{"formula": "NaAl11O17", "sg": "P63/mmc", "experiment": "band gap 6.0 eV (β-alumina)", "xc": "rVV10", "calculated min. direct gap [eV]": 4.23}
{"formula": "Tl2TeI6", "sg": "P21/c", "case": "on the r2SCAN+rVV10 structure", "experiment": "optical gap 1.47 eV (optical)", "xc": "HLE17", "calculated energy gap [eV]": 1.69}
{"formula": "Aurivillius-phase strontium bismuth niobate", "sg": "Cmc2₁, orthorhombic", "xc": "PBE", "E_form [eV/atom]": -2.29}
{"formula": "alpha-alane (aluminum hydride)", "experiment": "optical gap 3.72 eV (powder, UV-vis diffuse reflectance absorption edge)", "xc": "HSE06+D3", "calculated min. direct gap [eV]": 4.07}
{"formula": "wurtzite-stannite Cu₂CdSiS₄", "case": "structure relaxed at the r²SCAN level", "experiment": "band gap 2.45 eV (wurtz-stannite, 300 K, indirect)", "xc": "HSE06", "calculated energy gap [eV]": 2.34}
{"formula": "CaZn₂", "sg": "Imma, orthorhombic", "xc": "r2SCAN0", "C33 [GPa]": 72.3, "C44 [GPa]": 21.4, "C66 [GPa]": 20.4}
{"formula": "Tl₃AsS₄", "sg": "Pnma, orthorhombic", "experiment": "a = 8.894, b = 10.855, c = 9.079 Å (diffraction, on the paper's own axes)", "xc": "PBE", "a-axis lattice constant [Å]": 9.312, "b lattice parameter [Å]": 11.140, "c [Å]": 9.350}
{"formula": "α-BiB3O6", "sg": "C2", "experiment": "a = 7.116, b = 4.993, c = 6.508 Å (monoclinic, crystal structure from earlier work, on the paper's own axes)", "xc": "r2SCAN+D3", "a-axis lattice constant [Å]": 7.187, "b lattice parameter [Å]": 4.865, "c [Å]": 6.498, "angle between the a and c axes [deg]": 104.89}
{"formula": "rutile SnO2", "sg": "P42/mnm", "xc": "HSE06", "frequency of the highest optical mode at Γ with LO–TO splitting [cm-1]": 776}
{"formula": "marcasite iron ditelluride", "sg": "Pnnm, orthorhombic", "case": "structure relaxed at the r²SCAN level", "experiment": "band gap 0.92 eV (marcasite, polycrystal, thermal gap, from data above 600 K)", "xc": "CAM-B3LYP", "calculated energy gap [eV]": 3.57}
{"formula": "pyrite-type NiSe2", "sg": "Pa-3", "experiment": "Debye temperature 297 K (calorimetric, low-temperature limit)", "xc": "vdW-DF2", "longitudinal sound velocity [km/s]": 3.97, "transverse elastic wave velocity [km/s]": 2.16, "T_Debye [K]": 262}
{"formula": "pyrite-type platinum diarsenide", "experiment": "a = 5.968 Å (pyrite, 298 K, X-ray diffraction)", "xc": "PBE", "a-axis lattice constant [Å]": 6.058}
{"formula": "α-titanium aluminum carbide 312", "experiment": "shear modulus 124 GPa (295 K, pulse-echo ultrasound), Young's modulus 297.5 GPa (295 K, pulse-echo ultrasound), Poisson's ratio 0.2", "xc": "PBE", "shear modulus (isotropic average) [GPa]": 128, "polycrystalline Young's modulus E [GPa]": 302, "ν_iso": 0.182, "C11 [GPa]": 355, "C12 [GPa]": 76.3, "C13 [GPa]": 68.4}
{"formula": "Ba3InS4Cl", "sg": "I4/mcm", "xc": "revPBE", "E_form [eV/atom]": -1.74}
{"formula": "InAlP2", "sg": "I-42d", "xc": "HSE06+D3", "E_form [eV/atom]": -0.49}
{"formula": "antifluorite rubidium oxide", "sg": "Fm3̄m, cubic", "experiment": "a = 6.74 Å (fluorite, X-ray diffraction)", "xc": "r2SCAN+rVV10", "a-axis lattice constant [Å]": 6.691}
{"formula": "cesium silver bismuth chloride double perovskite", "xc": "RPBE", "incompressibility [GPa]": 16}
{"formula": "TlCuSe₂", "sg": "I4̄2d, tetragonal", "experiment": "a = 5.844, c = 11.65 Å (chalcopyrite, 298 K, low-temperature form)", "xc": "PBEsol", "a-axis lattice constant [Å]": 5.844, "c [Å]": 11.766}
{"formula": "Ba2CuTeO6", "sg": "C2/m", "xc": "vdW-DF-cx", "remark": "without LO-TO splitting", "highest Γ-point phonon frequency [cm-1]": 654}
{"formula": "HfAg", "sg": "P4/nmm, tetragonal", "xc": "revTPSS", "average volume per atom [Å³ per atom]": 18.8}
{"formula": "forsterite (Mg2SiO4)", "sg": "Pnma", "experiment": "formation enthalpy -520.02 kcal/mol (298.15 K)", "xc": "r2SCAN", "E_form [eV/atom]": -3.09}
{"formula": "TlHgCl₃", "sg": "Pnma, orthorhombic", "case": "geometry optimized at the r²SCAN+rVV10 level", "experiment": "band gap 2.74 eV (single crystal, 292 K, optical absorption edge)", "xc": "r2SCANh", "calculated min. direct gap [eV]": 3.42}
{"formula": "beta-KBiSe₂", "experiment": "volume 30.22 Å³/atom (298 K, diffraction)", "xc": "rev-vdW-DF2", "average volume per atom [Å³ per atom]": 30.2}
{"formula": "PtTe", "sg": "R3̄m, rhombohedral", "experiment": "volume 22.65 Å³/atom (diffraction)", "xc": "B3LYP", "average volume per atom [Å³ per atom]": 25.2}
{"formula": "arsenic pentoxide", "sg": "P2₁2₁2₁, orthorhombic", "experiment": "formation enthalpy -921 kJ/mol (298 K)", "xc": "LAK", "E_form [eV/atom]": -1.23}
{"formula": "bcc iron", "sg": "Im3̄m, cubic", "experiment": "volume 11.76 Å³/atom (298 K, diffraction)", "xc": "optB88-vdW", "average volume per atom [Å³ per atom]": 11.2}
{"formula": "CeOs₄P₁₂", "sg": "Im3̄, cubic", "xc": "PBEsol", "Ce spin moment [μ_B]": 0.00}
{"formula": "Sr₂YbNbO₆", "sg": "P2₁/c, monoclinic", "xc": "PBE0", "remark": "of the electrons alone, at long wavelengths", "n": 2.01, "double refraction": 0.00821}
{"formula": "alpha-beryllium oxide", "experiment": "longitudinal speed of sound 12.05 km/s (bromellite, polycrystal, 298 K, ultrasonic interferometry), transverse speed of sound 7059 m/s (ceramic, 99.5% pure, density 2.86 g/cm3, goniometric acoustic velocity), Debye temperature 1173 K (approximate)", "xc": "r2SCAN+D3", "longitudinal sound velocity [km/s]": 12.2, "transverse elastic wave velocity [km/s]": 7.43, "T_Debye [K]": 1290}
{"formula": "D03 trimanganese silicide", "experiment": "volume 11.67 Å³/atom (diffraction)", "xc": "r2SCAN", "average volume per atom [Å³ per atom]": 11.3}
{"formula": "sodium iodide", "sg": "Fm3̄m, cubic", "experiment": "NaI (Fm-3m): highest zone-centre phonon 115 cm⁻¹ (film, far-infrared transmission)", "xc": "vdW-DF3-opt2", "remark": "without LO-TO splitting", "highest Γ-point phonon frequency [cm-1]": 122}
{"formula": "marshite (copper(I) iodide)", "experiment": "zone-centre TO phonon 128 cm⁻¹ (zinc blende, 190 K, Raman)", "xc": "rev-vdW-DF2", "TO phonon frequency at Γ [cm-1]": 130}